First-principles data

PBEsol run on LaRh2Zn3 (P6/mmm, #191), uniaxial [1-100] strain of +1% (remark: without LO-TO splitting) finished: highest zone-center phonon = 248 cm⁻¹
PET-OMat-S (machine-learned potential) run on ordered YNiGe0.5Si0.5 (P-6m2, #187) (remark: without LO-TO splitting) finished: highest zone-center phonon = 309 cm⁻¹
PBEsol run on Cu2HgSnS2Te2 (Fmm2) finished: density of states within about 0.4 eV of the Fermi level = 0.193 states/eV per atom, highest zone-centre vibration of the computed cell = 282.9 cm⁻¹
PBEsol run on ZnZrF6 (R-3, #148), uniaxial [0001] strain of +1.6% finished: lowest optical phonon at the zone centre (negative if imaginary) = 26.81 cm⁻¹, mean electronic relative permittivity = 2.231, long-wavelength refractive index (mean over directions) = 1.494, birefringence (extraordinary less ordinary index) = 0.007
HSE06 run on Ca2BiSb2 (Immm, #71), (100) plane strained biaxially by -1.2% finished: computed band gap = 0.00 eV
PBEsol run on CdSe (Fm-3m), +2.4% biaxial strain in the (110) plane finished: volume = 22.8 Å³ per atom; vs experiment: unstrained CdSe (P63mc): volume 28.05 Å³/atom (diffraction)
HSE06 run on Cs2K2OIBr (I4mm, #107), fixed Cs2Rb2OIBr cell finished: computed band gap = 2.45 eV
PBEsol run on beta-Co2P2O7 finished: volume = 10.6 Å³ per atom; vs experiment: volume 11.36 Å³/atom (298 K, diffraction)
LDA run on CsHgInI6 (P312, #149) (remark: doubtful: it includes the strain energy of another functional's geometry) finished: formation energy = -0.92 eV per atom
MEAM (force field) run on A15 Fe, (001) plane strained biaxially by +1.2% finished: volume = 12.2 Å³ per atom; vs experiment: unstrained Fe (Im-3m): volume 11.64 Å³/atom (10 K, diffraction)
PBEsol run on RbTlIn2Se2 (P-1, #2) finished: density = 6.201 g/cm³, mean distance to the nearest neighbour = 2.880 Å, lattice constant a = 6.634 Å, lattice constant b = 6.708 Å, lattice constant c = 9.323 Å, mean distance from Rb to its 14 nearest neighbours = 3.725 Å
MACE-MPA-0+D3(BJ) (machine-learned potential) run on In5GaNP4As (R3, #146) finished: shear modulus (Hill average) = 28.63 GPa, Young's modulus (Hill average) = 76.33 GPa, elastic constant C11 = 119.3 GPa, elastic constant C12 = 63.05 GPa, elastic constant C13 = 48.11 GPa, elastic constant C33 = 127.7 GPa
PBEsol+D3(BJ) run on Ag2ZnPbTe4 (I-42m, #121), at 3 GPa finished: density of states within about 0.2 eV of the Fermi level = 0.310 states/eV per atom
HSE06 run on Sn2HfGeN4 (Cm, #8), uniaxial [010] strain of +1% finished: computed band gap = 1.87 eV
HSE06 run on In3AlP3Sb (Cm) finished: mean distance from the In site to its 4 nearest neighbours = 2.629 Å
r2SCAN run on InBiS2 (R3m) finished: volume = 27.7 Å³ per atom